Calculated properties

compound  space group  system  functional  remark  result  measured
cubic pyrochlore calcium pyrotantalate  -  [111] axis strained by +1.6%, remaining dimensions unchanged  DFT (PBEsol)  -  hole mass (harmonic mean over directions) 1.605 m_e; energy relative to the unstrained cell 2.790 meV/atom; uniaxial stress, positive in tension 4.736 GPa  -
KSnAs  P63mc  -  DFT (LDA)  -  hole mass (harmonic mean over directions) 0.264 m_e  -
Al5As2N3  C2  -  hybrid DFT (HSE06)  doubtful  hole mass (harmonic mean over directions) 1.423 m_e  -
ZrP2O6H2  P-3m1  -  rev-vdW-DF2  -  hole mass (harmonic mean over directions) 1.891 m_e  -
La3O14Ta2Y3  C2  -  DFT (PBEsol)  -  hole mass (harmonic mean over directions) 2.133 m_e  -
AlGaSe2  Cm  -  HLE17  -  hole mass (harmonic mean over directions) 0.604 m_e  -
zirconium trisulfide (ZrS3)  P2_1/m  uniaxial strain ∥ [001]: -1.5%  r2SCAN+rVV10  doubtful  hole mass (harmonic mean over directions) 0.959 m_e  unstrained ZrS3 (P21/m): hole mass 0.49 m_e (along a, nano-ARPES)
In2S8Zn5  I-4m2  [110] axis strained by +1.6%, remaining dimensions unchanged  DFT (r2SCAN)  -  hole mass (harmonic mean over directions) 0.574 m_e  -